Task: estimate the DFT-HSE06 result for zircon ScVO4.
Answer: density 3.773 g/cm³, mean distance to the nearest neighbour 1.768 Å, lattice constant a 6.788 Å, lattice constant c 6.109 Å and mean distance from Sc to its 8 nearest neighbours 2.251 Å
When it is measured, the density is 3600 kg/m³ and a = 6.78, c = 6.12 Å (diffraction).